Relaxed structures from a DFT study of interstitial Zn in AlF3 (R-3c)

They can include metastable forms and reference structures, such as a clean host or a free molecule. Learned potentials proposed many of the starting structures, and made any amorphous part.

A periodic cell (Al16F48Zn, charge +2), relaxed in r2SCAN with forces of up to 0.12 eV/Å left:
65
Lattice="-4.884 -8.4593 0 -9.768 0 0 -4.884 -2.8198 -8.323" pbc="T T T"
Al -17.092 -7.084 -8.306
Al -12.217 -7.064 -8.283
Al -9.797 -2.833 -8.306
Al -4.878 -2.816 -8.306
F -14.206 -9.884 -7.289
F -9.317 -9.885 -7.287
F -16.108 -8.164 -7.29
F -11.204 -8.163 -7.33
F -13.674 -7.392 -7.328
F -8.78 -7.377 -7.289
F -11.772 -5.638 -7.329
F -13.663 -3.932 -7.291
F -11.223 -3.144 -7.288
F -6.889 -5.671 -7.248
F -8.79 -3.916 -7.249
F -6.319 -3.147 -7.247
Al -14.681 -8.476 -6.272
Al -9.763 -8.493 -6.272
Al -12.207 -4.225 -6.272
Al -7.334 -4.244 -6.293
F -15.653 -9.553 -5.211
F -10.797 -9.559 -5.221
F -13.234 -8.762 -5.237
F -8.345 -8.793 -5.209
F -10.239 -7.095 -5.238
F -15.09 -7.048 -5.221
F -13.18 -5.336 -5.239
F -10.767 -4.585 -5.22
F -12.656 -2.845 -5.21
F -8.306 -5.285 -5.101
F -5.948 -4.568 -5.098
F -7.75 -2.881 -5.102
Al -17.101 -9.884 -4.209
Al -12.243 -9.777 -4.206
Al -14.553 -5.688 -4.207
Al -9.856 -5.729 -4.207
F -11.774 -8.468 -3.114
F -6.889 -8.482 -3.141
F -13.652 -6.747 -3.115
F -8.756 -6.712 -3.129
F -11.222 -5.979 -3.113
F -6.341 -5.963 -3.127
F -9.316 -4.244 -3.127
Zn -7.336 -4.237 -3.124
F -4.484 -4.245 -3.128
F -11.223 -2.51 -3.143
F -6.342 -2.528 -3.129
F -8.76 -1.774 -3.128
F -3.885 -1.743 -3.141
Al -7.357 -7.174 -2.048
Al -12.216 -7.064 -2.047
Al -9.856 -2.758 -2.05
Al -4.786 -2.802 -2.049
F -7.748 -5.606 -1.156
F -5.947 -3.925 -1.157
F -8.306 -3.204 -1.154
F -13.229 -8.153 -1.046
F -8.349 -8.188 -1.018
F -10.768 -7.395 -1.045
F -5.911 -7.388 -1.033
F -12.654 -5.643 -1.046
F -10.768 -3.902 -1.035
F -3.412 -3.153 -1.018
F -10.24 -1.393 -1.018
F -5.321 -1.442 -1.034
